post-perovskite calcium iridate by PBE (remark: doubtful) => magnetization M 0.10 μB per atom; vs experiment: saturation moment per atom = 0.008 μB (polycrystal, 5 K, SQUID magnetometry)
tetragonal OsTaBa2O6 [P4/mmm] by MACE-MPA-0 (machine-learned potential) => formation energy -2.47 eV per atom
rhombohedral GeSb2S2Te2 [R3m] by LDA => atomic volume 24.7 A^3/atom
Ti2Si3C5 [P3m1], +1.6% uniaxial strain along [1-100] by PBEsol (remark: doubtful) => hole effective mass mh* harmonically averaged over directions 0.694 m_e
rhombohedral NdLaH6 [R-3m] by PET-OMat-S (machine-learned potential) (remark: without LO-TO splitting) => highest phonon wavenumber at q = 0 (without LO–TO splitting) 1107 cm⁻¹
D022 niobium trialuminide, at 6 GPa by r2SCAN => calculated band-gap energy 0.00 eV; vs experiment: NbAl3 (phase not stated) at ambient pressure: band gap = 0 eV (metallic, no gap)
GaAlSbBi [Pmm2] by PBE => lattice parameter a 4.484 Å, lattice parameter b 4.487 Å, lattice parameter c 6.315 Å, density 5.587 g cm⁻³, mean nearest-neighbour (NN) spacing 2.729 Å
tetragonal SnZnLi2Se4 [I-4], +1% biaxial strain in the (001) plane by PET-MAD-S 1.6 (machine-learned potential) => atomic volume 25.0 A^3/atom; vs experiment: unstrained SnZnLi2Se4 (Pc): volume = 24.45 Å³/atom (296 K, diffraction)